DFT results

Within GW (G₀W₀@r²SCAN), the (010) surface of RbHS [P21/m] (10.1 Å film) (remark: doubtful) is found to have a theoretical minimum direct band gap of 5.962 eV. Within r²SCAN+rVV10, the (101) surface of Y$_{2}$Ti$_{2}$O$_{5}$S$_{2}$ [I4/mmm, tetragonal] (11.1-Å-thick slab) is found to have a theoretical minimum direct band gap of 1.269 eV. In the lab, bulk Y2Ti2O5S2 (Ruddlesden-Popper type layered perovskite, tetragonal, I4/mmm) shows a band gap of 1.9 eV (powder, UV-vis diffuse reflectance spectroscopy). The (010) surface of SrCa4O5 [C2/m] (5.1 Å film) was studied in HISS, where its theoretical minimum direct band gap equals 3.074 eV. Within mBEEF, the (11$\bar{2}$0) surface of ordered Sn$_{0.8}$Ge$_{0.2}$Te [R$\bar{3}$m, rhombohedral] (4.4-Å-thick slab) is found to have a theoretical minimum direct band gap of 0.688 eV. The (010) surface of RaCoN$_{3}$ [C2/m, monoclinic] (8.9-Å-thick slab) was studied in HISS, where its theoretical minimum direct band gap equals 0.581 eV. Within r²SCAN+D3(BJ), LuBiO$_{3}$ [Pnma, orthorhombic] is found to have a theoretical minimum direct band gap of 3.351 eV. Within hybrid DFT (HSE06), BaAu$_{2}$P$_{4}$ [Fddd, orthorhombic] is found to have a theoretical minimum direct band gap of 1.147 eV. The (110) surface of Al$_{2}$GeS [I$\bar{4}$2d, tetragonal] (7.9-Å-thick slab) was studied in EV93, where its theoretical minimum direct band gap equals 0.964 eV. Within DFT (PBEsol), the (100) surface of Cu2SnS3 [Cmc21] (5.7 Å film) is found to have a theoretical minimum direct band gap of 1.107 eV. Within hybrid DFT (HSE06), Ba2GaSnAs [P21/m] is found to have a theoretical minimum direct band gap of 0.629 eV. A (001) surface slab of Y$_{2}$O$_{3}$ (with a thickness of about 13 Å) was studied in DFT (LDA), where its theoretical minimum direct band gap equals 2.591 eV. The (11$\bar{2}$0) surface of CsClF$_{6}$ [R$\bar{3}$m, rhombohedral] (14.3-Å-thick slab) was studied in HSEsol, where its theoretical minimum direct band gap equals 4.088 eV. Within HISS, the (100) surface of K$_{2}$CdCl$_{4}$ [C2/m, monoclinic] (5.7-Å-thick slab) is found to have a theoretical minimum direct band gap of 5.721 eV. Within r²SCAN+D3(BJ)-ATM, a 2D sheet of Bi$_{2}$Sb$_{4}$Se$_{3}$Te$_{6}$ [Cm, monoclinic] (2 layers thick) is found to have a theoretical minimum direct band gap of 0.679 eV. Within HISS, the (010) surface of YMoN$_{3}$ [P2$_{1}$/m, monoclinic] (5.4-Å-thick slab) is found to have a theoretical minimum direct band gap of 2.617 eV. The (010) surface of BiIn$_{3}$S$_{6}$ [P2$_{1}$/m, monoclinic] (5.8-Å-thick slab) was studied in hybrid DFT (HSE06), where its theoretical minimum direct band gap equals 1.538 eV. Within MGGAC, the (11-20) surface of CsRbO [R3m] (8.2 Å film) is found to have a theoretical minimum direct band gap of 1.079 eV. The (10-11) surface of RaAs2O6 [P-31m] (7.0 Å film) was studied in HISS, where its theoretical minimum direct band gap equals 5.985 eV. Within DFT (PBEsol), the (001) surface of GaAl4N5 [Immm] (7.2 Å film) is found to have a theoretical minimum direct band gap of 0.546 eV. The (11$\bar{2}$0) surface of Sn$_{2}$Si$_{7}$C [R3m, rhombohedral] (3.8-Å-thick slab) was studied in hybrid DFT (HSE06), where its theoretical minimum direct band gap equals 0.220 eV. The (101) surface of Au$_{2}$ZnAt$_{4}$ [I$\bar{4}$2m, tetragonal] (5.7-Å-thick slab) was studied in HSEsol, where its theoretical minimum direct band gap equals 3.093 eV. Within GAM, Cd$_{2}$ZnSSe$_{2}$ [Cmc2$_{1}$, orthorhombic] is found to have a theoretical minimum direct band gap of 1.231 eV. Within HISS, the (110) surface of BaCuBi [I4$_{1}$md, tetragonal] (10.0-Å-thick slab) is found to have a theoretical minimum direct band gap of 0.933 eV. ordered Mg$_{0.2}$Hg$_{0.8}$Se$_{0.2}$Te$_{0.8}$ [Imm2, orthorhombic] was studied in N12-SX, where its theoretical minimum direct band gap equals 0.250 eV.